Crystal & Space group & Case & measured & Theory & ΔE$_{f}$ [eV/atom] \\
\hline
tetragonal Th$_{2}$GeP$_{2}$ & P4/nmm & - & - & r2SCAN & -1.29 \\
orthorhombic LaU$_{2}$Te$_{6}$ & Immm & - & - & PBE & -0.81 \\
Ni5Cu4Be3 & P4/mmm & - & - & r2SCAN & -0.22 \\
hexagonal NbIn$_{7}$S$_{2}$ & P-6m2 & - & - & r2SCAN & -0.41 \\
monoclinic TcRhGeAs & P2$_{1}$/m & - & - & r2SCAN & -0.36 \\
rhombohedral LiMn$_{2}$VO$_{6}$ & R3 & - & - & r2SCAN+U & -2.15 \\
FeRh4Al3 & I4/mmm & - & - & r2SCAN & -0.94 \\
Cs2NiRhO6 & C2/c & - & - & r2SCAN+U & -1.10 \\
trigonal rubidium fluosilicate & P-3m1 & - & Rb2SiF6 (Fm-3m): formation enthalpy -678.4 kcal/mol (298 K) & r2SCAN & -3.42 \\
NaLiAl2S4 & Pc & - & - & r2SCAN & -1.43 \\
triclinic CrTaO$_{2}$(OH)$_{4}$ & P1 & - & - & r2SCAN & -1.89 \\
CoVReO7 & Cmc21 & - & - & r2SCAN+U & -1.86 \\
rhombohedral HfTi$_{2}$Ni$_{9}$ & R-3m & - & - & r2SCAN & -0.46 \\
orthorhombic Mg$_{4}$NiSiH$_{4}$ & Pmm2 & - & - & r2SCAN & -0.25 \\
MgZn4Te5 & I-4 & - & - & r2SCAN+rVV10 & -0.62 \\
KScW2O8 & P-3m1 & - & - & r2SCAN & -2.69 \\
Li2HgSn & Fm-3m & - & - & r2SCAN & -0.34 \\
orthorhombic Li$_{2}$ZnSiS$_{4}$ & Pmn2$_{1}$ & - & - & r2SCAN+rVV10 & -1.16 \\
monoclinic TlThF$_{5}$ & P2$_{1}$/m & - & - & r2SCAN & -3.71 \\
MnVO4 & Imma & - & - & r2SCAN & -2.34 \\
CeSiO4 & I41/amd & - & formation enthalpy -1972 kJ/mol (powder, 298 K, oxide melt solution calorimetry) & r2SCAN+U & -3.43 \\
Sc2Ni2AlSi & Pmc21 & - & - & r2SCAN & -0.75 \\
monoclinic ordered Rb$_{0.5}$Na$_{0.5}$N$_{3}$ & C2/c & - & - & r2SCAN & -0.13 \\
LaAuZnGe & Cmcm & no spin & - & r2SCAN & -0.69 \\
PtCuBe2 & Fm-3m & - & - & LDA & -0.48 \\
Li7Pr2C & C2/m & - & - & r2SCAN+rVV10 & -0.04 \\
MnReF6 & R-3 & - & - & r2SCAN+U & -2.59 \\
triclinic (C$_{6}$H$_{2}$O$_{2}$Cl$_{2}$)(Cl$_{2}$) & P-1 & - & - & r2SCAN+rVV10 & -0.23 \\
BaTiSe3 & P63mc & - & - & r2SCAN & -1.75 \\
tetragonal Cs$_{3}$Cd$_{2}$Tl$_{10}$ & I4mm & - & - & r2SCAN & -0.11 \\
orthorhombic SrTaS$_{3}$ & Pma2 & - & - & r2SCAN+rVV10 & -1.63 \\
orthorhombic ScZrNi$_{2}$ & Amm2 & - & - & r2SCAN & -0.45 \\